AuCu2Cl3 in #36 by PBEsol → theoretical band gap 0.32 eV
HfCl4 in #13 by HSE06@PBE → theoretical band gap 5.46 eV
tetragonal perovskite BaTiO3, uniaxially strained by -2% along [100] by HSE06 → theoretical band gap 3.35 eV; vs lab value: unstrained BaTiO3 (tetragonal, P4mm): band gap 3.2 eV (approximate)
HfSi3C4 in R3m by PBEsol → theoretical band gap 1.25 eV
Ge2Si in #156, under biaxial strain of +4.5% in the (0001) plane, other dimensions fixed by PBE → theoretical band gap 0.00 eV
Fe5Pt2Ni3 in #123, under biaxial strain of -0.5% in the (001) plane by PBEsol → theoretical band gap 0.00 eV
SnCdO2 in #11, in the SnZnO2 lattice by PBE0@PBE → theoretical band gap 1.30 eV
ScF3 in #225 by GW (G0W0 from PBE) → theoretical band gap 6.10 eV
ordered WSi0.5Ge0.5 in #47 by PBEsol → theoretical band gap 0.00 eV
YScSi2O7 in C2 by HSEsol → theoretical band gap 6.70 eV
HfMoS5 in #107, in the VMoS5 lattice by PBE → theoretical band gap 0.00 eV
ordered Ge0.25Sn0.75O2 in #115 by rVV10 → theoretical band gap 0.60 eV
GeS in R3m, +1% uniaxial strain along [0001] by PBE → theoretical band gap 0.53 eV; vs lab value: unstrained GeS (orthorhombic layered, Pnma): band gap 1.69 eV (80 K, optical absorption)
Cd2Hg2SeSTe2 in #25, under biaxial strain of -2.25% in the (010) plane by PBE+D3(BJ) → theoretical band gap 0.00 eV
fluorite ZrO2 by PBE → theoretical band gap 3.44 eV; vs lab value: band gap 5.8 eV (cubic fluorite, indirect)
GeSi4C4Sn in P3m1 by WC → theoretical band gap 0.00 eV